Calculated properties

GGA-PBEsol predicts that the (111) surface of fluorite CdF2 (Fm-3m) (19.0 Å film) has an ionization energy of 8.2 eV. Measurements on CdF2 (Fm-3m) find an ionisation energy of 11.7 eV (photoemission threshold, UPS).
DFT-LDA gives a nanosheet of rhombohedral BiI3 (R-3) (2 ML) an ionization energy of 6.6 eV. In experiments on BiI3 (R-3), the ionisation energy is 6.3 eV (film, ultraviolet photoelectron spectroscopy).
RPBE+D3 gives a sheet of InGaSSe (P63mc) (1 layer) (remark: doubtful) an ionization energy of 5.7 eV.
WC predicts that chalcopyrite MgSiAs2(110) surface (10.5 Å thick layer) has an ionization energy of 5.1 eV.
WC gives the (11-20) surface of wurtzite ZnSe (P63mc) (4.0 Å film) an ionization energy of 6.0 eV. As measured, ZnSe (F-43m) has an ionisation energy of 6.7 eV (sum of band gap and electron affinity).
HSE06 hybrid DFT predicts that the (110) surface of zinc-blende BP (F-43m) (6.4 Å film) has an ionization energy of 6.3 eV.
GGA-PBEsol gives rhombohedral CdMgSe2(11-20) surface (R3m) (10.8 Å thick layer) an ionization energy of 5.9 eV.
r2SCAN meta-GGA gives the (10-10) surface of Hg3Zn2CdS3Se3 (P31m) (12.4 Å film) an ionization energy of 5.9 eV.
PBE0@PBE gives a nanosheet of monoclinic Ge2AsP (Cm) (1-layer) (remark: doubtful) an ionization energy of 5.9 eV.
GGA-PBE predicts that tetragonal ZrHfO4(110) surface (I41/a) (3.6 Å thick layer) has an ionization energy of 6.2 eV.
LAK predicts that tetragonal Be4CdSe5(100) surface (I-4m2) (7.4 Å thick layer) has an ionization energy of 5.4 eV.
r2SCAN meta-GGA gives a sheet of In4TeSe2S (remark: doubtful) an ionization energy of 6.2 eV.
DFT-LDA gives monoclinic SnGeSi(100) surface (C2/m) (hydrogen-terminated film, 18.6 Å thick) an ionization energy of 4.5 eV.
GGA-PBEsol predicts that a nanosheet of Ge3Si3P4As2 (remark: doubtful) has an ionization energy of 5.5 eV.
BLYP+D3(BJ) predicts that rhombohedral SnBeAs2(11-20) surface (R3m) (6.0 Å thick layer) has an ionization energy of 4.9 eV.
GGA-PBEsol predicts that trigonal SiGe(11-20) surface (P-3m1) (hydrogen-terminated film, 4.0 Å thick) has an ionization energy of 5.5 eV.